DFT results

Mg4Sr (space group I4/m, no. 87) by SevenNet-l3i5 (machine-learned potential) → Voigt–Reuss–Hill shear modulus 10.40 GPa, Hill-averaged Young's modulus 27.46 GPa, elastic stiffness coefficient c11 44.71 GPa, elastic stiffness coefficient c12 18.40 GPa, elastic stiffness coefficient c13 16.81 GPa, elastic stiffness coefficient c33 37.01 GPa
GaTi3 (space group Pm-3n, no. 223) by r2SCAN → Poisson's ratio (Voigt–Reuss–Hill average) 0.264, polycrystalline longitudinal sound velocity 6.279 km/s, isotropic aggregate V_S 3.558 km/s, elastic-constant Debye temperature T_D 465.8 K [measured: GaTi3 (P63/mmc): Debye temperature = 430 K (polycrystal, calorimetric, specific heat)]
HgMg4SSe4 (space group R3m, no. 160) by PET-OMat-S (machine-learned potential) → lowest optical phonon frequency at Γ (imaginary shown as negative) 23.82 cm-1
Ga2PSb (space group P3m1), -0.5% uniaxial strain along [1-100] by PET-OMat-S (machine-learned potential) → V/N 25.3 A^3/atom
O6PbSc2Sn (space group R-3, no. 148) by PBEsol → density ρ 6.051 g/cc, mean nearest-neighbour (NN) spacing 2.087 Å, cell length a 5.668 Å, unit cell dimension c 15.15 Å, average Sc-site bond length (6 nearest neighbors) 2.147 Å
HgPbS4Zn2 (space group I-42m, no. 121) by r2SCAN0 → computed energy gap 3.05 eV
Al2As2GaP (space group I-4m2, no. 119), -2% uniaxial strain along [001] by vdW-DF3-opt1 → computed energy gap 1.31 eV
ilmenite-type ZnSiO3 (space group R-3), -2.25% uniaxial strain along [1-100] by r2SCAN (remark: without LO-TO splitting) → highest Γ-point phonon frequency 813 cm-1
Zn3NF3 (space group Pm-3m) by PBEsol (remark: without LO-TO splitting) → highest Γ-point phonon frequency 467 cm-1
wurtzite CdO (space group P63mc), started as Cmc21 by r2SCAN → density ρ 6.473 g/cc, mean nearest-neighbour (NN) spacing 2.200 Å, cell length a 3.665 Å, unit cell dimension c 5.663 Å, minimum distance from Cd to any other atom 2.200 Å [measured: CdO (cubic, Fm-3m): density = 8150 kg/m³ (298 K)]
MgScCuZn (space group F-43m) by optPBE-vdW → near-Fermi-level density of states (DOS, window half-width ≈ 0.2 eV) 0.569 states/eV per atom, Fermi-surface average of v_F 5.176 10⁵ m/s, Voigt–Reuss–Hill shear modulus 39.48 GPa, Hill-averaged Young's modulus 100.3 GPa, elastic stiffness coefficient c11 102.2 GPa, elastic stiffness coefficient c12 58.15 GPa
NV (space group P-62m, no. 189) by PBEsol (remark: without LO-TO splitting) → highest Γ-point phonon frequency 737 cm-1